formula; symmetry; system; observed; method; remark; result
Ti7Nb2; P-6m2, hexagonal; -; -; PET-OMat-S (machine-learned potential); -; ΔE_f 0.04 eV/atom
LaIr3; R-3m; -; -; r2SCAN; -; volume 18.6 A^3/atom
lithium thiogallate (LiGaS2); Pmmm, orthorhombic; fixed LiAlS2 cell; -; PET-OMAD-S (machine-learned potential); -; lowest q = 0 optical phonon frequency ν_opt (minus sign if imaginary) -90.30 cm-1
nickel (Ni); Fm-3m, cubic; -; C12 = 150 GPa (fcc, single crystal), C44 = 118.5 GPa (298 K), ordered moment = 0.6 μB (for Ni, reduced to saturation at 0 K), Poisson's ratio = 0.309 (polycrystal, static optical interferometry), longitudinal speed of sound = 5630 m/s (from measured elastic properties), transverse speed of sound = 3080 m/s, or 3.08 km/s (fcc); PBEsol; -; "C12 187.3 GPa; C44 151.6 GPa; highest spin moment of any atom 0.662 μ_B; Voigt-Reuss-Hill Poisson ratio ν_VRH 0.297; polycrystalline longitudinal sound velocity 6.348 km/s; transverse elastic wave velocity in the polycrystal 3.413 km/s"
InGa2Al3Sb6; P31m, trigonal; uniaxial strain ∥ [0001]: -2.4%; -; PBE; doubtful: the gap is so narrow that the bands may be inverted; hole eff. mass (directional harmonic avg.) 0.184 m0
ordered GaP0.5Sb0.5; R3m, rhombohedral; fixed In2PSb cell; -; LDA; -; mean density of states in a window of roughly ±0.2 eV centred on E_F 0.087 states/eV per atom
W2Mo2S5Se3; Cm; +6.75% shear strain between [001] and [010]; -; PET-MAD-S 1.6+D3(BJ) (machine-learned potential); -; "strain-induced change in total energy 23.14 meV per atom; tangential stress 5.805 GPa"
1T-TiTe2; P-3m1; -; -; vdW-DF2; without LO-TO splitting; highest phonon wavenumber at q = 0 (without LO–TO splitting) 222 cm-1